{"compound": "Hf4PdCu", "space_group": "P4/mmm", "system": "neutral Pd-on-Cu antisite, 54-atom cell, from the pure elements", "method": "MS-PBEl", "remark": "doubtful: it includes the strain energy of another functional's geometry", "defect formation enthalpy ΔHf [eV]": -1.1}
{"compound": "IrPt8", "space_group": "I4/mmm", "system": "(110)-oriented surface, 11.7 Å film", "method": "vdW-DF-cx", "density of states N(E) averaged over approximately EF ± 0.2 eV [states/eV per atom]": 1.842}
{"compound": "Hf3Ru3Ge2Si", "space_group": "P-62m", "method": "r2SCAN", "density of states N(E) averaged over approximately EF ± 0.4 eV [states/eV per atom]": 0.400}
{"compound": "In2MnZr2S6", "space_group": "C2/m", "system": "Pb substitutional on In, 1 in 6", "method": "r²SCAN+rVV10", "remark": "not the ground state", "total magnetization of the cell [μB]": 14.02, "maximum site-projected spin moment [μB]": 4.400}
{"compound": "Al2B2P3As", "space_group": "P3m1", "system": "(11-20)-oriented surface, 8.8 Å film", "method": "PBEsol+D3", "IP [eV]": 5.0}
{"compound": "CuTi2O5", "space_group": "C2/c", "system": "neutral O-site vacancy (3-fold site), 32-atom cell", "method": "r2SCAN", "remark": "doubtful: the moment doesn't fit the electron count, so bands are partly filled on this k-mesh", "total magnetization of the cell [μB]": 0.644, "maximum site-projected spin moment [μB]": 0.497}
{"compound": "Co4PdAl5", "space_group": "P4/mmm", "system": "(101)-oriented surface, 8.3 Å film", "method": "r2SCAN", "vacuum work function [eV]": 4.2}
{"compound": "Sr3Zn6Ga3PbGe2", "space_group": "Fmm2", "method": "MS-PBEl", "remark": "doubtful: it includes the strain energy of another functional's geometry", "energy of mixing ΔE_mix (reference states: SrZn2GaGe and SrZn2GaPb, both in space group I4mm) [meV per atom]": 1.736}
{"compound": "W3Cr2N5", "space_group": "P-6m2", "system": "neutral W-site vacancy (site 1 of 2), 40-atom cell, from the pure elements", "method": "optB86b-vdW", "remark": "doubtful: it includes the strain energy of another functional's geometry", "defect formation enthalpy ΔHf [eV]": -0.7}
{"compound": "LiUN2", "space_group": "I4_1/amd", "system": "(001)-oriented surface, 8.3 Å film", "method": "PBEsol+D3(BJ)", "density of states N(E) averaged over approximately EF ± 0.2 eV [states/eV per atom]": 1.005, "near-EF spin polarization [%]": 97.48, "maximum site-projected spin moment [μB]": 0.855}
{"compound": "CaLa4Zn5", "space_group": "P4/mmm", "system": "(110)-oriented surface, 7.8 Å film", "method": "PBEsol", "vacuum work function [eV]": 3.2}
{"compound": "Ni2CuAl", "space_group": "I-4m2", "method": "optB88-vdW", "remark": "doubtful: it includes the strain energy of another functional's geometry", "enthalpy of formation [eV/atom]": -0.3, "experiment": "Ni2CuAl (alloy, Pm-3m): formation enthalpy -0.4032 eV/atom (high-temperature direct reaction calorimetry)"}
{"compound": "Rb2CrCl4", "space_group": "I4/mmm", "system": "(100) surface, 9.9 Å film", "method": "HSE12s", "remark": "doubtful: it includes the strain energy of another functional's geometry", "surface energy [J m-2]": 0.1}
{"compound": "hexagonal Cs2NaGaF6", "system": "Rb substitutional on Cs (19-fold site), 1 in 8", "method": "HSE06", "lattice constant a [Å]": 6.265, "c [Å]": 30.46, "mean distance between the dopant and its 19 nearest neighbours [Å]": 3.420, "ΔV/V (per-atom volumes) [%]": -0.874}
{"compound": "ScCu2Si", "space_group": "Cmcm", "system": "(001) surface, 12.6 Å film", "method": "BEEF-vdW", "remark": "doubtful: it includes the strain energy of another functional's geometry", "surface energy [J m-2]": 1.6}
{"compound": "Sc3SnO", "space_group": "P4/mbm", "system": "(100)-oriented surface, 12.3 Å film", "method": "BEEF-vdW", "calculated bandgap energy [eV]": 0.0}